Simulation summary

## A15 V₃Ga
vdW-DF2 results
lattice parameter along the a axis: 4.866 Å
experiment: a = 4.816 Å (A15)

## scacchite (MnCl2) (R-3m)
PBE+D3 results
remark: D3 may have made this false
enthalpy of formation: -1.2 eV/atom
experiment: formation enthalpy -112.6 kcal/mol

## C15 HfV2 (Fd-3m)
vdW-DF2 results
spin magnetic moment of V: 0.00 μ_B

## Ti3AlC2 (P63/mmc)
r²SCAN+rVV10 results
polycrystalline shear modulus G: 140 GPa
aggregate Young's modulus: 331 GPa
orientation-averaged Poisson's ratio: 0.178
c11: 385 GPa
c12: 81.2 GPa
c13: 72.9 GPa
experiment: shear modulus 124 GPa (295 K, pulse-echo ultrasound), Young's modulus 300 GPa (312 MAX phase), Poisson's ratio 0.2

## orthorhombic Mn₃B₄ (Immm)
HSE06 results
atomic volume: 9 Å³/atom
experiment: volume 8.24 Å³/atom (diffraction)

## Bi4O3(BO3)2 (P21/c)
r2SCAN results
remark: of the electrons alone, at long wavelengths
n: 2.24
birefringence: 0.0446

## CsCl-type CsBr
revPBE results
enthalpy of formation: -1.7 eV/atom
experiment: formation enthalpy -97.7 kcal/mol (298 K)

## β-Na₂S₂ (P6₃/mmc)
rVV10 results
enthalpy of formation: -0.9 eV/atom
experiment: formation enthalpy -1.03 eV/atom (powder, 298.15 K, experimental value quoted from the National Bureau of Standards tables)

## rock-salt CsF (Fm-3m)
r²SCANh results
remark: of the electrons alone, at long wavelengths
n: 1.50
birefringence: 0.000
experiment: refractive index 1.48 (emission peak 390 nm)

## Fe2P-type Pt₂Ge
MS2 results
lattice parameter along the a axis: 6.724 Å
cell length c: 3.462 Å
experiment: a = 6.68, c = 3.53 Å (Fe2P type)

## cubic RbBH4 (F-43m), on the r2SCAN structure
AFQMC results
remark: in a supercell of 24 atoms, carried to the infinite crystal by the RPA
atomic volume: 13 Å³/atom

## C54 TiSi₂ (Fddd)
optB88-vdW results
polycrystalline shear modulus G: 106 GPa
aggregate Young's modulus: 251 GPa
orientation-averaged Poisson's ratio: 0.188
c11: 286 GPa
c12: 25.8 GPa
c13: 85.1 GPa
experiment: shear modulus 115 GPa, Young's modulus 272 GPa (293 K), Poisson's ratio 0.188 (single crystal, Hill average of Nakamura's measured elastic constants)

## LiGaO2 (Pna21)
r²SCANh results
enthalpy of formation: -2.2 eV/atom

## tetragonal TlGaTe₂ (I4/mcm)
HSEsol results
enthalpy of formation: -0.4 eV/atom

## InSb2Se4Br (C2/m)
LAK results
lattice parameter along the a axis: 21.763 Å
cell length b: 4.089 Å
cell length c: 12.514 Å
unit cell parameter beta: 118.44 °
experiment: a = 20.772, b = 4.002, c = 11.939 Å (293 K, X-ray diffraction, on the paper's own axes)

## orthorhombic BaZnOS (Cmcm)
r²SCAN0 results
atomic volume: 19 Å³/atom
experiment: volume 19.47 Å³/atom (240 K, diffraction)